{"compound": "CaAl2ThO6", "space_group": "Pmn21", "method": "PBEsol, Reuss's bound at 300 K", "Reuss-averaged bulk modulus at 300 K (PBEsol) [GPa]": 177.6}
{"compound": "MgCrO4", "space_group": "Cmcm", "method": "PBEsol, Reuss's bound at 300 K", "Reuss-averaged bulk modulus at 300 K (PBEsol) [GPa]": 58}
{"compound": "cubic Sc₂NiPt", "space_group": "Fm3̄m", "method": "PBEsol, Reuss's bound at 300 K", "Reuss-averaged bulk modulus at 300 K (PBEsol) [GPa]": 130}
{"compound": "hexagonal Sc₃Pt₃BeSi₂", "space_group": "P6̄2m", "method": "PBEsol, Reuss's bound at 300 K", "Reuss-averaged bulk modulus at 300 K (PBEsol) [GPa]": 154}
{"compound": "cubic Ra₂YTaO₆", "space_group": "Fm3̄m", "method": "PBEsol, Reuss's bound at 300 K", "Reuss-averaged bulk modulus at 300 K (PBEsol) [GPa]": 142.8}
{"compound": "orthorhombic NiBe₃Al₂", "space_group": "Cmcm", "method": "PBEsol, Reuss's bound at 300 K", "Reuss-averaged bulk modulus at 300 K (PBEsol) [GPa]": 131}
{"compound": "trigonal CsRbGeF₆", "space_group": "P3m1", "method": "PBEsol, Reuss's bound at 300 K", "Reuss-averaged bulk modulus at 300 K (PBEsol) [GPa]": 8.8}
{"compound": "Zr4Rh4Si7", "space_group": "I4/mmm", "method": "PBEsol, Reuss's bound at 300 K", "Reuss-averaged bulk modulus at 300 K (PBEsol) [GPa]": 187.3}
{"compound": "monoclinic Si", "space_group": "P2/m", "method": "PBEsol, Reuss's bound at 300 K", "Reuss-averaged bulk modulus at 300 K (PBEsol) [GPa]": 71, "experiment": "Si (diamond structure, Fd-3m): bulk modulus 102 GPa (single crystal)"}
{"compound": "tetragonal ThNi₈BeSi₄", "space_group": "I4/mcm", "method": "PBEsol, Reuss's bound at 300 K", "Reuss-averaged bulk modulus at 300 K (PBEsol) [GPa]": 193.1}
{"compound": "calcite-type ScBO₃", "space_group": "R3̄c", "method": "PBEsol, Reuss's bound at 300 K", "Reuss-averaged bulk modulus at 300 K (PBEsol) [GPa]": 160, "experiment": "bulk modulus 166 GPa (synchrotron powder XRD in a diamond anvil cell at room temperature)"}
{"compound": "tetragonal Sc₂Pt₅Be₂Al", "space_group": "P4/mbm", "method": "PBEsol, Reuss's bound at 300 K", "Reuss-averaged bulk modulus at 300 K (PBEsol) [GPa]": 183}
{"compound": "orthorhombic SrPbZr₂S₆", "space_group": "Pmc2₁", "method": "PBEsol, Reuss's bound at 300 K", "Reuss-averaged bulk modulus at 300 K (PBEsol) [GPa]": 73}
{"compound": "monoclinic In₂Ti₃TeO₁₂", "space_group": "C2", "method": "PBEsol, Reuss's bound at 300 K", "Reuss-averaged bulk modulus at 300 K (PBEsol) [GPa]": 154}
{"compound": "tetragonal ZrNi₄Al₈", "space_group": "I4/mmm", "method": "PBEsol, Reuss's bound at 300 K", "Reuss-averaged bulk modulus at 300 K (PBEsol) [GPa]": 135.9}
{"compound": "tetragonal ScSbTe", "space_group": "P4/nmm", "method": "PBEsol, Reuss's bound at 300 K", "Reuss-averaged bulk modulus at 300 K (PBEsol) [GPa]": 68}
{"compound": "Li2HfTeO6", "space_group": "R3", "method": "PBEsol, Reuss's bound at 300 K", "Reuss-averaged bulk modulus at 300 K (PBEsol) [GPa]": 125}
{"compound": "Ca3Zn5Ge", "space_group": "Imm2", "method": "PBEsol, Reuss's bound at 300 K", "Reuss-averaged bulk modulus at 300 K (PBEsol) [GPa]": 49}
{"compound": "hexagonal BaBe₃O₄", "space_group": "P6̄2c", "method": "PBEsol, Reuss's bound at 300 K", "Reuss-averaged bulk modulus at 300 K (PBEsol) [GPa]": 134}
{"compound": "Na2TaNbO6", "space_group": "R3", "method": "PBEsol, Reuss's bound at 300 K", "Reuss-averaged bulk modulus at 300 K (PBEsol) [GPa]": 66.7}
{"compound": "hexagonal YPdPb", "space_group": "P6̄2m", "method": "PBEsol, Reuss's bound at 300 K", "Reuss-averaged bulk modulus at 300 K (PBEsol) [GPa]": 88.9}
{"compound": "orthorhombic Y₂ScPt₃", "space_group": "Immm", "method": "PBEsol, Reuss's bound at 300 K", "Reuss-averaged bulk modulus at 300 K (PBEsol) [GPa]": 119}
{"compound": "triclinic KGaTeO₅", "space_group": "P1̄", "method": "PBEsol, Reuss's bound at 300 K", "Reuss-averaged bulk modulus at 300 K (PBEsol) [GPa]": 47}
{"compound": "hexagonal GdTa₂BeB₅", "space_group": "P6₃/mmc", "method": "PBEsol, Reuss's bound at 300 K", "Reuss-averaged bulk modulus at 300 K (PBEsol) [GPa]": 230}
{"compound": "ZnAu2RhO4", "space_group": "P2/m", "method": "PBEsol, Reuss's bound at 300 K", "Reuss-averaged bulk modulus at 300 K (PBEsol) [GPa]": 145.5}
{"compound": "calcite LuBO₃", "method": "PBEsol, Reuss's bound at 300 K", "Reuss-averaged bulk modulus at 300 K (PBEsol) [GPa]": 146}
{"compound": "fergusonite LuTaO₄", "space_group": "C2/c", "method": "PBEsol, Reuss's bound at 300 K", "Reuss-averaged bulk modulus at 300 K (PBEsol) [GPa]": 162.7}
{"compound": "orthorhombic Cs₂Ba₃GeCl₄", "space_group": "Immm", "method": "PBEsol, Reuss's bound at 300 K", "Reuss-averaged bulk modulus at 300 K (PBEsol) [GPa]": 16.9}
{"compound": "tetragonal KLaF₄", "space_group": "P4/mmm", "method": "PBEsol, Reuss's bound at 300 K", "Reuss-averaged bulk modulus at 300 K (PBEsol) [GPa]": 49}
{"compound": "cubic Ba₂CoNbO₆", "space_group": "Fm3̄m", "method": "PBEsol, Reuss's bound at 300 K", "Reuss-averaged bulk modulus at 300 K (PBEsol) [GPa]": 169}
{"compound": "trigonal Li₅Te₂Br", "space_group": "P3m1", "method": "PBEsol, Reuss's bound at 300 K", "Reuss-averaged bulk modulus at 300 K (PBEsol) [GPa]": 20}
{"compound": "NaLuF4", "space_group": "I41/amd", "method": "PBEsol, Reuss's bound at 300 K", "Reuss-averaged bulk modulus at 300 K (PBEsol) [GPa]": 59}